{"formula": "hexagonal PtGdGe", "sg": "P-6m2, hexagonal", "xc": "r²SCAN", "remark": "the magnetic order is undecided", "maximum magnetic moment on an individual atom [Bohr magnetons]": 7.07, "magnetisation μ0M [T]": 1.38, "Fermi-level spin polarization magnitude [%]": 24, "min(E_non-FM) − EFM [meV per magnetic atom]": 0.0}
{"formula": "rhombohedral Ga8Cu9La2", "sg": "R-3m, rhombohedral", "xc": "r²SCAN", "magnetic moment per atom [μB/atom]": 0.0}
{"formula": "orthorhombic AlMgCsF6", "sg": "Imma, orthorhombic", "xc": "GGA-PBE", "E_f [eV atom⁻¹]": -3.4}
{"formula": "triclinic AuAg2Cl4", "sg": "P-1, triclinic", "xc": "r2SCAN+rVV10", "volumetric mass density [g/cc]": 5.61, "atomization energy per atom [eV atom⁻¹]": 2.71}
{"formula": "monoclinic MnRb3O3", "sg": "C2/m, monoclinic", "xc": "r²SCAN", "E_f [eV atom⁻¹]": -1.6}
{"formula": "tetragonal Lu2CaO2F4", "sg": "I4/mmm, tetragonal", "xc": "HSE06", "calculated energy gap [eV]": 6.3}
{"formula": "HgCdSe2", "sg": "P3221", "xc": "r2SCAN+rVV10", "first-step O2 uptake by mass [%]": 10.2}
{"formula": "trigonal FeMg2SrH8", "sg": "P-3m1, trigonal", "xc": "HSE06", "calculated minimum direct band gap [eV]": 3.98}
{"formula": "hexagonal Tl2CsBrF2", "sg": "P63/mmc, hexagonal", "xc": "HSE06", "calculated minimum direct band gap [eV]": 3.91}
{"formula": "orthorhombic Ni2CoMn3As3", "sg": "Imm2, orthorhombic", "xc": "r²SCAN", "magnetic moment per atom [μB/atom]": 1.2}
{"formula": "rhombohedral AlLi8As", "sg": "R-3m, rhombohedral", "xc": "GGA-PBE", "E_f [eV atom⁻¹]": -0.3}
{"formula": "orthorhombic Al3MgSiAs5", "sg": "C2221, orthorhombic", "xc": "r²SCAN", "volumetric mass density [g/cc]": 3.66, "E_hull (compound itself excluded from the hull) [meV/atom]": 15, "atomization energy per atom [eV atom⁻¹]": 3.68}
{"formula": "ThIBr", "sg": "P63/mmc", "xc": "r2SCAN+rVV10", "magnetic moment per atom [μB/atom]": 0.0}
{"formula": "double perovskite GdSr2SbO6", "xc": "r²SCAN", "calculated minimum direct band gap [eV]": 4.76}
{"formula": "trigonal ThCs2F6", "sg": "P-31m, trigonal", "xc": "HSE06", "magnetic moment per atom [μB/atom]": 0.0}
{"formula": "orthorhombic SrSeS", "sg": "Ima2, orthorhombic", "xc": "r2SCAN+rVV10", "cell volume per atom [Å³ per atom]": 25}
{"formula": "YZrO2N", "sg": "Pna21", "xc": "r²SCAN", "calculated energy gap [eV]": 3.5}
{"formula": "tetragonal CoCl2·2H2O", "sg": "I-4m2, tetragonal", "xc": "r²SCAN", "maximum magnetic moment on an individual atom [Bohr magnetons]": 2.49, "magnetisation μ0M [T]": 0.00, "min(E_non-FM) − EFM [meV per magnetic atom]": -81.1, "lab value": "CoCl2(H2O)2 (C2/m): ordered moment 3.3 μB (for Co); CoH4(ClO)2 (C2/m): saturation moment per atom 0.3333 μB (in a saturating field, 4 K, magnetization)"}
{"formula": "monoclinic Na6Ge2O7", "sg": "C2, monoclinic", "case": "element: Na", "xc": "r²SCAN", "binding energy of the most easily removed Na atom [eV]": 3.78, "deintercalation potential of the least strongly bound Na atom [V]": 3.78, "effective volume of the most weakly bound Na atom [Å^3]": -4.6, "ΔM_tot of the cell on removal of one Na atom [Bohr magnetons]": 1}
{"formula": "triclinic RuNiNaO4", "sg": "P-1, triclinic", "xc": "r²SCAN", "E_f [eV atom⁻¹]": -1.3}
{"formula": "tetragonal TcCrI7", "sg": "P42/m, tetragonal", "xc": "r2SCAN+rVV10", "volumetric mass density [g/cc]": 4.83, "E_hull (compound itself excluded from the hull) [meV/atom]": 153, "atomization energy per atom [eV atom⁻¹]": 2.54}
{"formula": "orthorhombic ThSmAs2S2", "sg": "Pmma, orthorhombic", "xc": "GGA-PBE", "E_f [eV atom⁻¹]": -1.6}
{"formula": "ScNiAl5Si3", "sg": "R3m", "xc": "r²SCAN", "E_f [eV atom⁻¹]": -0.3}
{"formula": "hexagonal CuGdGe", "sg": "P63/mmc, hexagonal", "xc": "r²SCAN", "remark": "the magnetic order is undecided", "magnetic moment per atom [μB/atom]": 0.0}